formula	symmetry	case	theory	remark	result	lab value
Cu₂InScO₄	P3̄m1	-	HSE06	-	computed band gap 2.0 eV	-
CaBaZr₂O₆	Amm2	-	rigid-ion Morse (force field)	-	K0 150 GPa	-
Tl	P63/mmc	-1% biaxial strain in the (0001) plane	PBEsol	doubtful: the k-mesh, or the interpolation on it, may be too coarse; without LO-TO splitting	highest optical phonon frequency at Γ 88 cm-1	-
PbSnZr₂O₆	R3m	-	SevenNet-0 (machine-learned potential)	-	ΔEf -2.5 eV/atom	-
Na3PaF8	I4/mmm	+2.4% uniaxial strain along [001], other dimensions held	r2SCAN+rVV10	doubtful	directionally averaged hole effective mass (harmonic mean) 2.884 m_0	-
WNbS₄	P6̄m2	+0.5% biaxial strain in the (0001) plane	PBE+D3(BJ)	-	strain perpendicular to the (0001) plane -0.100 %	-
MgZn₂O₃	P3m1	at 12 GPa	r2SCAN	-	computed smallest valence-to-conduction band gap at the same k-point 1.941 eV	MgZn2O3 (alloy, P63mc): band gap = 3.99 eV (film, optical transmission)
SiGe	Imm2	-	HSE06	-	computed band gap 1.1 eV	Si0.5Ge0.5 (alloy, amorphous): optical gap = 1.45 eV (film, hydrogenated a-Si,Ge:H, about 50 at.% Ge, glow discharge, Tauc plot)
Zr₄CoHg	I422	-	r2SCAN+rVV10	-	computed band gap 0.0 eV	-
CdZnTe₂	R3m	-3.6% biaxial strain in the (0001) plane	HSE06@PBE	-	computed smallest valence-to-conduction band gap at the same k-point 1.303 eV	-
MnCoPd₃Pt₃	Pmm2	-	SevenNet-l3i5 (machine-learned potential)	-	softest optical mode frequency at q = 0 (negative if unstable) 78.07 cm-1	-
K₃Sb	P6₃/mmc	at 1 GPa	r2SCAN	-	computed smallest valence-to-conduction band gap at the same k-point 0.940 eV	K3Sb (hexagonal, Na3As type, P63/mmc): band gap = 1.1 eV (n-type)
Cd₂AlIn₃O₈	R3̄m	+1.2% biaxial strain in the (0001) plane	PET-MAD-S 1.6 (machine-learned potential)	-	strain energy per atom 3.164 meV/atom; average of the two in-plane principal stresses (tension taken as positive) 3.225 GPa	-
GaCrO3	R3c	-	PBE+U	-	directionally averaged hole effective mass (harmonic mean) 2.166 m_0; maximum local spin moment 3.012 μ_B	-
InGaP₂	P3m1	-	MACE-MPA-0+D3(BJ) (machine-learned potential)	-	ΔEf -0.3 eV/atom	-
TaCr3VN5	Cm	+2.4% uniaxial strain along [010]	PBEsol	-	density of states N(E) averaged over approximately EF ± 0.2 eV 0.717 states/eV per atom; strain energy per atom 8.478 meV/atom; stress along the uniaxial loading direction (positive for tension) 13.07 GPa	-